Simulation summary

We ran r²SCAN+rVV10 on C$_{17}$H$_{11}$MnN$_{5}$S$_{2}$ in #15 and found that its formation energy per atom is 0.0 eV atom⁻¹.
We ran r²SCAN + SOC on RbCuCl4 in P21/c and found that its valence-band spin splitting is 0.00 meV, its coefficient α of the SOC-induced valence-band spin splitting is 0.00 eV Å, its SOC-induced conduction-band spin splitting is 0.00 meV and its coefficient α of the linear-in-k spin splitting in the conduction band is 0.00 eV Å.
We ran r²SCAN+rVV10 on Fr$_{3}$Br$_{2}$Cl in #164 and found that its electron DOS effective mass is 0.34 m_0, its effective conduction band density of states (300 K) is 5e+18 per cm³, its spacing of the two lowest CBs is 1.40 eV, its hole effective mass is 6.2 m_0, its density-of-states mass m$_{d}$* for holes is 18 m_0 and its N$_{V}$ (300 K) is 1.9e+21 per cm³.
When SrCa$_{2}$Au$_{6}$ in #71 is calculated with r2SCAN, the R at λ = 450 nm is 49 %, the R at λ = 550 nm is 50 %, the R at λ = 633 nm is 48 % and the R at λ = 650 nm is 48 %.
When LaGaIrO$_{6}$ in #163 is calculated with r2SCAN, the ∂E$_{g}$/∂p is -3.7 meV/GPa, the calculated dE_g/d ln V is 0.53 eV, the calculated dE_g^dir/d ln V is 0.24 eV, the relative change in magnetic moment per unit volumetric strain, (dM/M)/(dV/V) is 0.08 and the B is 142 GPa.
When Ca$_{4}$BiPO in #107 is calculated with r2SCAN, the electron DOS effective mass is 0.38 m_0, the effective conduction band density of states (300 K) is 5.9e+18 per cm³, the spacing of the two lowest CBs is 0.37 eV, the hole effective mass is 0.44 m_0, the density-of-states mass m$_{d}$* for holes is 1.2 m_0 and the N$_{V}$ (300 K) is 3.3e+19 per cm³.
When Na2ZnSi in Cmcm is calculated with r2SCAN, the EFG V$_{zz}$ (Na) is -0.55 ×10²¹ V/m², the EFG asymmetry (Na) is 0.70, the magnitude of the Na quadrupole coupling constant is 1.37 MHz, the frequency of the uppermost Na NQR line is 0.740 MHz, the EFG V$_{zz}$ (Zn) is -14.3 ×10²¹ V/m² and the EFG asymmetry (Zn) is 0.03.
When Bi2PuO4Te in P4/mmm is calculated with r2SCAN, the atomic volume is 18 Å³/atom.
We ran r2SCAN on Pt$_{8}$GeSi$_{2}$ in #12 and found that its elastic stiffness constant C$_{11}$ is 266 GPa, its elastic stiffness constant C$_{12}$ is 186 GPa, its elastic stiffness constant C$_{13}$ is 171 GPa, its elastic stiffness constant C$_{22}$ is 294 GPa, its elastic stiffness constant C$_{23}$ is 144 GPa and its elastic stiffness constant C$_{33}$ is 314 GPa.
When Sc$_{6}$Ag$_{5}$Ga in #65 is calculated with r2SCAN, the 3d-projected electron count per Sc site in the occupied bands is 1.8, the occupied Sc 3d band center relative to the Fermi level is -1.80 eV, the 4d-projected electron count per Ag site in the occupied bands is 9.7, the occupied Ag 4d band center relative to the Fermi level is -5.36 eV, the 4s-projected electron count per Ga site in the occupied bands is 1.3 and the occupied Ga 4s band center relative to the Fermi level is -6.46 eV.
When BaGa2Te4 in Cccm is calculated with r²SCAN+rVV10, the elastic stiffness constant C$_{11}$ is 61.4 GPa, the elastic stiffness constant C$_{12}$ is 15.1 GPa, the elastic stiffness constant C$_{13}$ is 13.6 GPa, the elastic stiffness constant C$_{22}$ is 44.2 GPa, the elastic stiffness constant C$_{23}$ is 13.1 GPa and the elastic stiffness constant C$_{33}$ is 42.5 GPa.
We ran r2SCAN on Fe$_{5}$Ni in #65 and found that its R at λ = 450 nm is 53 %, its R at λ = 550 nm is 55 %, its R at λ = 633 nm is 57 % and its R at λ = 650 nm is 58 %.
When MgZnAl in #189 is calculated with r2SCAN, the plasma frequency ω$_{p}$ is 6.76 eV, the root-mean-square Fermi velocity is 9.90 ×10⁵ m/s, the ρλ is 11.2 ×10⁻¹⁶ Ω m², the minimum unscreened plasma frequency is 6.59 eV, the maximum Drude plasma frequency is 7.09 eV and the ρλ product along the best axis is 10.9 ×10⁻¹⁶ Ω m².
We ran r2SCAN on Ti5WPd4 in P4/mmm and found that its compression modulus is 163 GPa.
When La$_{5}$Ru$_{2}$Ge in #140 is calculated with r2SCAN, the plasma frequency ω$_{p}$ is 2.36 eV, the root-mean-square Fermi velocity is 2.45 ×10⁵ m/s, the ρλ is 23.5 ×10⁻¹⁶ Ω m², the minimum unscreened plasma frequency is 2.25 eV, the maximum Drude plasma frequency is 2.42 eV and the ρλ product along the best axis is 22.8 ×10⁻¹⁶ Ω m².
We ran r2SCAN on LaFe$_{2}$Ga$_{8}$ in #55 and found that its modulus of elasticity in shear is 60.7 GPa, its tensile modulus is 148 GPa, its Poisson's ratio ν is 0.22, its theoretical density is 7.34 g/cc, its B is 88.3 GPa and its Ranganathan–Ostoja-Starzewski anisotropy index is 0.03.
When KLu(SO$_{4}$)$_{2}$ in #148 is calculated with r2SCAN, the EFG V$_{zz}$ (K) is 1.57 ×10²¹ V/m², the EFG asymmetry (K) is 0.00, the magnitude of the K quadrupole coupling constant is 2.29 MHz, the frequency of the uppermost K NQR line is 1.15 MHz, the EFG V$_{zz}$ (Lu) is -4.27 ×10²¹ V/m² and the EFG asymmetry (Lu) is 0.00.
We ran r²SCAN+rVV10 on C$_{12}$H$_{11}$FeNO$_{5}$S in #2 and found that its EFG V$_{zz}$ (N) is -4.95 ×10²¹ V/m², its EFG asymmetry (N) is 0.10, its magnitude of the N quadrupole coupling constant is 2.45 MHz, its frequency of the uppermost N NQR line is 1.90 MHz, its EFG V$_{zz}$ (Fe) is -3.05 ×10²¹ V/m² and its EFG asymmetry (Fe) is 0.69.
We ran r2SCAN on armstrongite (CaZrSi$_{6}$O$_{15}$·2H$_{2}$O) and found that its electron DOS effective mass is 2.1 m_0, its effective conduction band density of states (300 K) is 7.4e+19 per cm³, its spacing of the two lowest CBs is 0.07 eV, its hole effective mass is 8.2 m_0, its density-of-states mass m$_{d}$* for holes is 9.7 m_0 and its N$_{V}$ (300 K) is 7.6e+20 per cm³.
When Ba$_{2}$Sr$_{3}$CaS$_{6}$ in #12 is calculated with r²SCAN+rVV10, the elastic stiffness constant C$_{46}$ is 12.0 GPa.
We ran r2SCAN on Rh$_{3}$Zn$_{2}$Ga in #164 and found that its ⟨q$_{Bader}$⟩(Rh) is -0.54 e, its ⟨q$_{Bader}$⟩(Zn) is 0.49 e and its ⟨q$_{Bader}$⟩(Ga) is 0.64 e.
When MnGa in #139 is calculated with r2SCAN, the mean Bader atomic volume of manganese is 13.6 Å3 and the mean Bader atomic volume of gallium is 18.0 Å3.
When K2BaMnV2O8 in P-3m1 is calculated with r²SCAN+U, the net spin moment is 0.4 Bohr magnetons per atom.
We ran r2SCAN on SrCaSi in #62 and found that its electron effective mass along the b axis is 0.13 m_0, its m$_{e}$* along c is 0.59 m_0 and its electron m* (∥ a) is 0.79 m_0.
When Mg8NiAg2 in C2/m is calculated with r2SCAN, the C$_{abs}$/V of a small sphere in water (400–700 nm) is 11 μm²/μm³ and the C$_{abs}$/V of a small sphere in water (700–1350 nm) is 3.7 μm²/μm³.
We ran r2SCAN on YZrFe$_{8}$B$_{2}$ in #191 and found that its CIELAB lightness is 80, its CIELAB a* is 2, its CIELAB yellow-blue coordinate b* is 2 and its colour coordinate C* (CIELAB) is 3.
When Mg$_{14}$ZnGa in #187 is calculated with r2SCAN, the ε$_{2}$^inter(3 eV) is 3.1 and the ε$_{2}$^inter(5 eV) is 0.57.
When Ca$_{3}$Ir$_{4}$Sn$_{4}$ in #217 is calculated with r2SCAN (remark: metallic, and in good metals electrons carry most of the heat), the Pugh's ductility index (B/G) is 3.90, the compressional wave velocity is 4.11 km/s, the shear sound velocity is 1.80 km/s, the average acoustic velocity is 2.03 km/s, the θ$_{Debye}$ is 211 K and the minimum lattice thermal conductivity κ$_{min}$ is 0.53 W m⁻¹ K⁻¹.
We ran r2SCAN on USi2 in I41/amd and found that its atomic volume is 19 Å³/atom. In the lab, it shows a volume of 18.14 Å³/atom (diffraction).
We ran r2SCAN on Sr2Mg3AlSn4 in P-4m2 and found that its plasma frequency ω$_{p}$ is 4.38 eV, its root-mean-square Fermi velocity is 9.59 ×10⁵ m/s, its ρλ is 29.0 ×10⁻¹⁶ Ω m², its minimum unscreened plasma frequency is 0.39 eV, its maximum Drude plasma frequency is 5.35 eV and its ρλ product along the best axis is 19.5 ×10⁻¹⁶ Ω m².
We ran r2SCAN on the Mössbauer hyperfine parameters of 193Ir in YMnIr in #74 and found that its isomer shift at Ir nuclei with respect to a metallic Ir absorber is 1.15 mm/s.
When HfRu$_{3}$B in #221 is calculated with r2SCAN, the ε$_{2}$^inter(3 eV) is 32 and the ε$_{2}$^inter(5 eV) is 13.